{"compound": "BaSrFe2S6", "space_group": "Fm-3m", "method": "HSE12s", "remark": "doubtful", "volume [Å³/atom]": 21.6}
{"compound": "rock salt BaO", "space_group": "#225", "method": "r²SCAN", "volume [Å³/atom]": 21.3}
{"compound": "Al2TaAsO8", "space_group": "Cmmm", "method": "HSE06", "volume [Å³/atom]": 9.6}
{"compound": "YRh4P3", "space_group": "P4/mmm", "method": "SOGGA", "volume [Å³/atom]": 14.5}
{"compound": "MgCd2S2Se", "space_group": "#44", "method": "PET-MAD-S 1.6 (machine-learned potential)", "volume [Å³/atom]": 25.6}
{"compound": "La5Ag", "space_group": "#123", "system": "(110) plane strained biaxially by +2%", "method": "PET-OMat-S (machine-learned potential)", "volume [Å³/atom]": 34.6}
{"compound": "Ge2Sn5C", "space_group": "#25", "method": "PET-OMat-S (machine-learned potential)", "volume [Å³/atom]": 27.5}
{"compound": "Al5P2As3", "space_group": "I-4m2", "system": "+2% biaxial strain in the (110) plane", "method": "LDA", "volume [Å³/atom]": 21.8}
{"compound": "Pb2Sn2SeSTe2", "space_group": "#6", "method": "PBEsol", "volume [Å³/atom]": 29.0}
{"compound": "Mg8Cu2AlZn", "space_group": "#89", "method": "MS-PBEl", "volume [Å³/atom]": 19.4}
{"compound": "Mo4V2C3", "space_group": "#157", "method": "optB88-vdW", "volume [Å³/atom]": 12.1}
{"compound": "Nb3Mn2Ag", "space_group": "#123", "method": "SevenNet-0 (machine-learned potential)", "volume [Å³/atom]": 16.0}
{"compound": "Nb6MoW3", "space_group": "Amm2", "method": "PBEsol", "volume [Å³/atom]": 16.6}
{"compound": "ReB2", "space_group": "#166", "system": "(10-10) plane strained biaxially by -0.8%", "method": "PET-OMAD-S (machine-learned potential)", "volume [Å³/atom]": 8.7, "measured": "unstrained ReB2 (P63/mmc): volume = 9.08 Å³/atom (diffraction)"}
{"compound": "W3VC4", "space_group": "#38", "method": "r²SCAN+SOC", "volume [Å³/atom]": 10.1}
{"compound": "CrMn2Ni", "space_group": "Fm-3m", "method": "PET-OMat-S (machine-learned potential)", "volume [Å³/atom]": 12.3}